When TeO3 (space group Pnna) is calculated with DFT (PBEsol), the calculated direct gap Eg,dir is 1.476 eV.
When ordered Sr₀.₅Ca₀.₅AlSiO₄F (space group C2) (-1.5% biaxial strain parallel to (010)) is calculated with GW (G0W0 from r²SCAN), the calculated direct gap Eg,dir is 8.343 eV.
We ran HSE06 hybrid DFT on Cs₂LiAlCl₆ (space group Fm-3m) ((111) in-plane biaxial strain of +2.25%, no out-of-plane cell relaxation) and found that its calculated direct gap Eg,dir is 5.237 eV, its E_strain is 4.242 meV atom⁻¹ and its ⟨σ∥⟩ (tension positive) is 1.079 GPa.
When unstrained BeO (wurtzite, P63mc) is measured, the band gap is 10.6 eV. When BeO (space group P4₂/mnm) (+1.5% biaxial strain parallel to (110)) is calculated with r²SCAN0, the calculated direct gap Eg,dir is 10.15 eV.
When ordered In₀.₂₅Al₀.₇₅P₀.₅Sb₀.₅ (space group Cmm2) is calculated with DFT-LDA, the calculated direct gap Eg,dir is 0.485 eV.
When CdPb₃S₄ (space group R3m) (under an applied pressure of 0.5 GPa) is calculated with HSE12, the calculated direct gap Eg,dir is 2.229 eV.
We ran HSE06 hybrid DFT on B₄NP₂As (space group Pmm2) and found that its calculated direct gap Eg,dir is 1.168 eV.
We ran EV93 on LaAlH₆ (space group Fm-3m) and found that its calculated direct gap Eg,dir is 2.917 eV.
Experimentally, unstrained CdSe (wurtzite, P63mc) has a band gap of 1.73 eV. When CdSe (space group Fm-3m) (+2.4% biaxial strain in the (110) plane, other dimensions held) is calculated with HSE06 hybrid DFT (remark: doubtful), the calculated direct gap Eg,dir is 1.411 eV.
We ran HSE06 hybrid DFT on Sr₂ScNbO₆ (space group Fm-3m) (in the unit cell of Ba₂ScNbO₆) and found that its calculated direct gap Eg,dir is 4.226 eV.
When NaIrS2 (space group R3m) is calculated with r2SCAN meta-GGA, the calculated direct gap Eg,dir is 1.337 eV.
When ordered Ge₀.₆Si₀.₄ (space group R-3m) (+3% biaxial strain parallel to (0001)) is calculated with OFR2 (remark: doubtful: the gap is so narrow that the bands may be crossed or inverted), the calculated direct gap Eg,dir is 0.195 eV.
We ran HSE06+D3 on CaClI (space group C2/m) (at 1.5 GPa) and found that its calculated direct gap Eg,dir is 5.238 eV.
In the lab, ZnTe (F-43m) shows a band gap of 2.2 eV (cubic, 298 K). When ZnTe (space group F-43m) is calculated with DFT (PBEsol), the calculated direct gap Eg,dir is 1.235 eV.
We ran HSE06 hybrid DFT on ordered Mg₁.₅Zn₀.₅SiO₄ (space group Cm) and found that its calculated direct gap Eg,dir is 5.804 eV.
When ordered Ba₂Si₀.₅Ge₀.₅O₄ (space group Pmn2₁) (under an applied pressure of 16 GPa) is calculated with HSE06 hybrid DFT, the calculated direct gap Eg,dir is 6.814 eV.